Simulation summary

Calculations on D022 TiAl3 [I4/mmm] (+0.75% biaxial strain in the (001) plane) with DFT-LDA (remark: without LO-TO splitting) yield a highest phonon wavenumber at q = 0 (without LO–TO splitting) of 343 cm⁻¹.
Calculations on zinc-blende cadmium telluride [F4̄3m] with Stillinger-Weber (force field) (remark: without LO-TO splitting) yield a highest phonon wavenumber at q = 0 (without LO–TO splitting) of 170 cm⁻¹. In the lab, it shows a highest zone-centre phonon of 141 cm⁻¹ (Raman scattering).
With DFT (PBEsol), we obtain for MoZrTiN₃ [I4mm] (remark: without LO-TO splitting) a highest phonon wavenumber at q = 0 (without LO–TO splitting) of 616 cm⁻¹.
Calculations on Mg3Sb2 [P-3m1] with DFT (PBEsol) (remark: without LO-TO splitting) yield a highest phonon wavenumber at q = 0 (without LO–TO splitting) of 246 cm⁻¹.
Calculations on perovskite potassium trifluorozincate [Pm3̄m] (under an applied pressure of 3 GPa) with DFT (PBEsol) (remark: without LO-TO splitting) yield a highest phonon wavenumber at q = 0 (without LO–TO splitting) of 460 cm⁻¹. As measured, KZnF3 (Pm-3m) has a highest zone-centre phonon of 408 cm⁻¹ (at room temperature, by infrared reflectivity, on a single crystal).
Calculations on zinc-blende aluminium phosphide [F4̄3m] (biaxial ε_∥ = -1%, (001) plane) with DFT (PBEsol) (remark: without LO-TO splitting) yield a highest phonon wavenumber at q = 0 (without LO–TO splitting) of 441 cm⁻¹. Experimentally, unstrained AlP (F-43m) has a zone-centre TO phonon of 54.6 meV (300 K).
Calculations on Pb3CdS4 [R-3m] with DFT (PBEsol) (remark: without LO-TO splitting) yield a highest phonon wavenumber at q = 0 (without LO–TO splitting) of 242 cm⁻¹.
Calculations on dicalcium nitride [R3̄m] (biaxial ε_∥ = +1.5%, (0001) plane) with DFT (PBEsol) (remark: without LO-TO splitting) yield a highest phonon wavenumber at q = 0 (without LO–TO splitting) of 390 cm⁻¹.
With DFT (PBEsol), we obtain for LiPdGa₂ [Fm3̄m] (cell parameters taken from LiPdAl₂) (remark: without LO-TO splitting) a highest phonon wavenumber at q = 0 (without LO–TO splitting) of 368 cm⁻¹.
With PET-OMAD-S (machine-learned potential), we obtain for B2 AuZn [Pm-3m] (remark: without LO-TO splitting) a highest phonon wavenumber at q = 0 (without LO–TO splitting) of 143 cm⁻¹.
With r2SCAN meta-GGA, we obtain for WC-type niobium mononitride [P6̄m2] (biaxial ε_∥ = +2%, (112̄0) plane) (remark: without LO-TO splitting) a highest phonon wavenumber at q = 0 (without LO–TO splitting) of 506 cm⁻¹.
With PET-OMat-S (machine-learned potential), we obtain for TaWN [P3m1] (remark: without LO-TO splitting) a highest phonon wavenumber at q = 0 (without LO–TO splitting) of 473 cm⁻¹.
Calculations on LiPGeO₄ [I4̄] with DFT (PBEsol) (remark: without LO-TO splitting) yield a highest phonon wavenumber at q = 0 (without LO–TO splitting) of 959 cm⁻¹.
With PET-OMat-S (machine-learned potential), we obtain for RuNiSi₂ [P4/mmm] (remark: without LO-TO splitting) a highest phonon wavenumber at q = 0 (without LO–TO splitting) of 434 cm⁻¹.
Calculations on WMoC [I4̄m2] with DFT (PBEsol) (remark: without LO-TO splitting) yield a highest phonon wavenumber at q = 0 (without LO–TO splitting) of 766 cm⁻¹.
With PET-OMat-S (machine-learned potential), we obtain for hcp elemental silver [P6₃/mmc] (under an applied pressure of 4.5 GPa) (remark: without LO-TO splitting) a highest phonon wavenumber at q = 0 (without LO–TO splitting) of 179 cm⁻¹.
With PET-OMat-S (machine-learned potential), we obtain for antiperovskite Ti₃InC [Pm3̄m] (remark: without LO-TO splitting) a highest phonon wavenumber at q = 0 (without LO–TO splitting) of 643 cm⁻¹.
With PET-OMat-S (machine-learned potential), we obtain for hcp lutetium (remark: without LO-TO splitting) a highest phonon wavenumber at q = 0 (without LO–TO splitting) of 114 cm⁻¹.
With PET-MAD-S 1.6 (machine-learned potential), we obtain for VNbCO [P3m1] (remark: without LO-TO splitting) a highest phonon wavenumber at q = 0 (without LO–TO splitting) of 634 cm⁻¹.
Calculations on cubic Laves phase LaPt₂ with DFT (PBEsol) (remark: without LO-TO splitting) yield a highest phonon wavenumber at q = 0 (without LO–TO splitting) of 208 cm⁻¹.
With DFT (PBEsol), we obtain for rock-salt NaCl [Fm-3m] (remark: without LO-TO splitting) a highest phonon wavenumber at q = 0 (without LO–TO splitting) of 169 cm⁻¹. In the lab, NaCl (Fm-3m) shows a highest zone-centre phonon of 164 cm⁻¹ (film, far-infrared transmission).
With optB88-vdW, we obtain for dibarium nitride [R3̄m] (remark: without LO-TO splitting) a highest phonon wavenumber at q = 0 (without LO–TO splitting) of 316 cm⁻¹.
Calculations on Mo3Al [Immm] with PET-OMat-S (machine-learned potential) (remark: without LO-TO splitting) yield a highest phonon wavenumber at q = 0 (without LO–TO splitting) of 351 cm⁻¹.
Calculations on L10 AuCu [P4/mmm] with EAM (force field) (remark: without LO-TO splitting) yield a highest phonon wavenumber at q = 0 (without LO–TO splitting) of 196 cm⁻¹.
With DFT (PBEsol), we obtain for lanthanum oxytelluride [I4/mmm] (remark: without LO-TO splitting) a highest phonon wavenumber at q = 0 (without LO–TO splitting) of 420 cm⁻¹.
Calculations on rock-salt scandium arsenide [Fm3̄m] (biaxial ε_∥ = +1.2%, (001) plane) with DFT (PBEsol) (remark: without LO-TO splitting) yield a highest phonon wavenumber at q = 0 (without LO–TO splitting) of 253 cm⁻¹.
Calculations on NbMo₂CN₂ [P6̄m2] with DFT (PBEsol) (remark: without LO-TO splitting) yield a highest phonon wavenumber at q = 0 (without LO–TO splitting) of 684 cm⁻¹.
With DFT (PBEsol), we obtain for In3GaN4 [R-3m] (remark: without LO-TO splitting) a highest phonon wavenumber at q = 0 (without LO–TO splitting) of 561 cm⁻¹.
With PET-OMAD-S (machine-learned potential), we obtain for lutetium oxyfluoride [R3̄m] (remark: without LO-TO splitting) a highest phonon wavenumber at q = 0 (without LO–TO splitting) of 437 cm⁻¹.
Calculations on rock-salt titanium mononitride (+2.4% strain applied along the [111] axis) with DFT (PBEsol) (remark: without LO-TO splitting) yield a highest phonon wavenumber at q = 0 (without LO–TO splitting) of 525 cm⁻¹.
Calculations on LiGaO2 [I41/amd] with DFT (PBEsol) (remark: without LO-TO splitting) yield a highest phonon wavenumber at q = 0 (without LO–TO splitting) of 573 cm⁻¹.
With DFT (PBEsol), we obtain for In₃PSb₂ [Imm2] (remark: without LO-TO splitting) a highest phonon wavenumber at q = 0 (without LO–TO splitting) of 300 cm⁻¹.